SnSi4Ge5 (R3m, #160), +1% biaxial strain in the (0001) plane by DFT-PBEsol -> lattice constant a 4.030 Å, lattice constant c 48.87 Å, density 4.306 g/cm³, mean distance to the nearest neighbour 2.419 Å, shortest distance from Si to its first shell of neighbours 2.381 Å, longest distance from Si to its first shell of neighbours 2.447 Å
AuTe2I (Pmma), -0.8% uniaxial strain along [010] by DFT-PBEsol -> volume 29.8 Å³/atom; vs observed: unstrained AuTe2I (Pmma): volume 30.24 Å³/atom (diffraction)
cubic perovskite SrTaO3 (Pm-3m) by DFT-PBEsol (remark: doubtful) -> density of states within about 0.2 eV of the Fermi level 0.224 states/eV per atom
ZrTiO4 (I-4m2), -3% biaxial strain in the (001) plane by MACE-MPA-0+D3(BJ) (machine-learned potential) -> volume 12.9 Å³/atom
CsSr2AsCl2 (P-6m2, #187) by DFT-PBEsol -> bulk modulus 26 GPa
Au2GaAlS4 (I-4, #82), at 4.5 GPa by DFT-PBE -> computed smallest direct gap 0.492 eV
Mg2HfSiO6 (Cc, #9) by DFT-r2SCAN (remark: doubtful: it includes the strain energy of another functional's geometry) -> energy of formation -3.24 eV/atom
NaPb2S6I (Fm-3m, #225) by DFT-PBE -> density 4.956 g/cm³, mean distance to the nearest neighbour 2.690 Å, lattice constant a 10.05 Å, mean distance from the S site to its first shell of neighbours 2.462 Å
MnV2O6 (C2/c, #15) by PBE+U -> lattice constant a 10.34 Å, lattice constant b 9.355 Å, lattice constant c 5.960 Å, β of the conventional cell 110.8 °
Mn3NiN (P4/mmm), -1% uniaxial strain along [110] by DFT-PBE -> net moment 0.93 μB/atom
CrZr2N3 (I4/mmm, #139) by WC -> density of states within about 0.2 eV of the Fermi level 0.337 states/eV per atom, spin polarisation near the Fermi level 3.27 %, largest spin moment on one atom 2.611 μB
Ru2SnSeS2 (Pc), +2% biaxial strain in the (010) plane by revPBE -> computed band gap 0.00 eV
ZrN (F-43m) by PET-OMat-S (machine-learned potential) -> energy relative to the rocksalt structure 334.0 meV/atom
WAl (Cmmm, #65) by DFT-PBE -> density of states within about 0.2 eV of the Fermi level 0.484 states/eV per atom, mean Fermi velocity 6.879 10⁵ m/s
VGeSi (Fdd2, #43) by DFT-r2SCAN -> density of states within about 0.2 eV of the Fermi level 0.516 states/eV per atom
rutile GeO2 (P4_2/mnm, #136) by GLLB-SC -> computed smallest direct gap 3.811 eV; vs observed: band gap 4.68 eV (rutile)